When USn (R-3m) (+1.6% uniaxial strain along [0001]) is calculated with DFT-r2SCAN, the average volume per atom is 24.1 Å^3/atom.

When Ni6SiGe (P4/mmm) (uniaxial [100] strain of -2%) is calculated with PET-OMat-S (machine-learned potential), the average volume per atom is 11.0 Å^3/atom.

When CdRhH6 (R-3) is calculated with DFT-r2SCAN, the average volume per atom is 8.5 Å^3/atom.

When La2FeRhGe4 (Amm2) is calculated with DFT-r2SCAN, the average volume per atom is 19.9 Å^3/atom.

We ran MACE-MPA-0 (machine-learned potential) on NaLiInGaS4 (C2) and found that its average volume per atom is 24.1 Å^3/atom.

When Hf3NbO8 (P-4m2) is calculated with MS2, the average volume per atom is 10.8 Å^3/atom.

We ran DFT-r2SCAN on IrGe4 (P3121) ((0001) plane strained biaxially by -1.5%) and found that its average volume per atom is 17.1 Å^3/atom.

When Ni7PdIn4 (P-6m2) is calculated with DFT-PBEsol, the average volume per atom is 14.0 Å^3/atom.

We ran DFT-r2SCAN on Ge3Sn3Si2 (Cm) ((001) plane strained biaxially by +1%) and found that its average volume per atom is 26.5 Å^3/atom.

We ran r2SCAN0+SOC on Cd4MgHgSe4Te2 (Pmm2) (under an applied pressure of 4.5 GPa) and found that its average volume per atom is 27.9 Å^3/atom.

We ran PET-OMAD-S (machine-learned potential) on HfMoO5 (Amm2) (under an applied pressure of 2 GPa) and found that its average volume per atom is 13.8 Å^3/atom.

We ran r2SCAN+rVV10 on Ru2NiCu2Al5 (Cm) and found that its average volume per atom is 14.1 Å^3/atom.

We ran SCAN+rVV10 on ZrSe2 (R-3m) and found that its average volume per atom is 26.5 Å^3/atom.

When face-centered cubic Ta is calculated with DFT-r2SCAN, the average volume per atom is 18.7 Å^3/atom. Experiment gives Ta (P-421m) a volume of 18.41 Å³/atom (diffraction).

We ran DFT-PBEsol on Nb3GaN (Cmcm) ((001) plane strained biaxially by -0.8%) and found that its average volume per atom is 14.1 Å^3/atom.

When C14H14N4O6 (P-1) (uniaxial [010] strain of +2.4%) is calculated with PET-OMat-S+D3(BJ) (machine-learned potential), the average volume per atom is 8.9 Å^3/atom. As measured, unstrained C14H14N4O6 (P-1) has a volume of 9.09 Å³/atom (100 K, diffraction).

When SrPbSn2O6 (I-42m) ((100) plane strained biaxially by +1.5%) is calculated with DFT-HSE06, the average volume per atom is 13.6 Å^3/atom.

We ran SevenNet-0 (machine-learned potential) on SrAg2S2 (I41/amd) (+1.5% uniaxial strain along [100]) and found that its average volume per atom is 24.8 Å^3/atom.

We ran PET-OMat-S (machine-learned potential) on Hf3Si2N (P-3m1) (remark: doubtful: it relaxed to a cell whose proportions differ from the given one's by over 8%) and found that its average volume per atom is 16.3 Å^3/atom.

We ran DFT-PBEsol on NiGaSe2 (Pmn21) and found that its average volume per atom is 20.7 Å^3/atom.

When YLu2Au3 (P4/mmm) is calculated with OFR2, the average volume per atom is 21.5 Å^3/atom.

We ran DFT-PBEsol on CsRb2CdF5 (Immm) and found that its average volume per atom is 20.7 Å^3/atom.

We ran DFT (LDA) on TiIrGe (P-6m2) and found that its average volume per atom is 14.4 Å^3/atom.

We ran DFT-PBEsol on In3Ga3Sb5As (Pm) and found that its average volume per atom is 32.1 Å^3/atom.